{"compound": "Cu2GaAlO4", "space_group": "Imm2", "method": "DD-r²SCANH", "calculated width of the largest electronic gap close to EF [eV]": 3.428, "calculated electronic gap between occupied and empty levels [eV]": 3.428, "measured": "CuAl0.5Ga0.5O2 (alloy, R-3m): band gap 2.84 eV (optical absorption)"}
{"compound": "Mg6TiO8", "space_group": "Fm-3m", "system": "gallium dopant on a magnesium site, 16.7% Ga doping", "method": "hybrid DFT (HSE06)", "calculated width of the largest electronic gap close to EF [eV]": 3.095, "calculated electronic gap between occupied and empty levels [eV]": 1.177, "total spin moment per cell [μB]": 1, "largest atomic spin magnetic moment [μB]": 0.840}
{"compound": "Gd3Au3Bi4", "space_group": "I-43d", "system": "antimony dopant on a bismuth site, on 1 of 16 sublattice sites", "method": "DFT (r2SCAN)", "remark": "doubtful: the k-points may have missed a band edge, or a crossing of bands", "calculated width of the largest electronic gap close to EF [eV]": 0.430, "calculated electronic gap between occupied and empty levels [eV]": 0.430}
{"compound": "Sc3InS6", "space_group": "R3", "method": "HISS", "calculated width of the largest electronic gap close to EF [eV]": 2.883, "calculated electronic gap between occupied and empty levels [eV]": 2.883}
{"compound": "SiN2", "space_group": "Pa-3", "system": "Cd substituting for Si, 12.5% Cd", "method": "hybrid DFT (HSE06)", "remark": "doubtful: the cells may be in different spin or electronic states, so their differences needn't come from the stated change", "calculated width of the largest electronic gap close to EF [eV]": 4.874, "calculated electronic gap between occupied and empty levels [eV]": 0.000}
{"compound": "NaHf2VF11", "space_group": "C2/m", "method": "DFT (r2SCAN)", "calculated width of the largest electronic gap close to EF [eV]": 5.399, "calculated electronic gap between occupied and empty levels [eV]": 2.299}
{"compound": "AcFePb2O6", "space_group": "R3", "system": "germanium dopant on a lead site (site 2 of 2), on 1 of 6 sublattice sites", "method": "HISS", "calculated width of the largest electronic gap close to EF [eV]": 2.056, "calculated electronic gap between occupied and empty levels [eV]": 2.056, "total spin moment per cell [μB]": 15, "largest atomic spin magnetic moment [μB]": 4.276}
{"compound": "MgI2", "space_group": "P3m1", "system": "Se substituting for I (site 3 of 6), 1 in 24", "method": "TPSSh", "calculated width of the largest electronic gap close to EF [eV]": 2.924, "calculated electronic gap between occupied and empty levels [eV]": 1.070, "total spin moment per cell [μB]": 1, "largest atomic spin magnetic moment [μB]": 0.455}
{"compound": "Ba2ZnAs2", "space_group": "C2/c", "method": "DFT (r2SCAN)", "calculated width of the largest electronic gap close to EF [eV]": 0.889, "calculated electronic gap between occupied and empty levels [eV]": 0.889}
{"compound": "ordered Sn0.25Ge0.75O2", "space_group": "P2/m", "method": "r²SCAN+D3(BJ)-ATM", "calculated width of the largest electronic gap close to EF [eV]": 2.156, "calculated electronic gap between occupied and empty levels [eV]": 2.156}
{"compound": "chalcopyrite CdSiAs2", "method": "vdW-DF3-opt1", "calculated width of the largest electronic gap close to EF [eV]": 0.407, "calculated electronic gap between occupied and empty levels [eV]": 0.407, "measured": "band gap 1.55 eV (chalcopyrite)"}
{"compound": "NaO", "space_group": "P63/mmc", "system": "neutral Na vacancy (site 2 of 2), 32-atom cell", "method": "DFT (PBEsol)", "calculated width of the largest electronic gap close to EF [eV]": 1.804, "calculated electronic gap between occupied and empty levels [eV]": 0.000}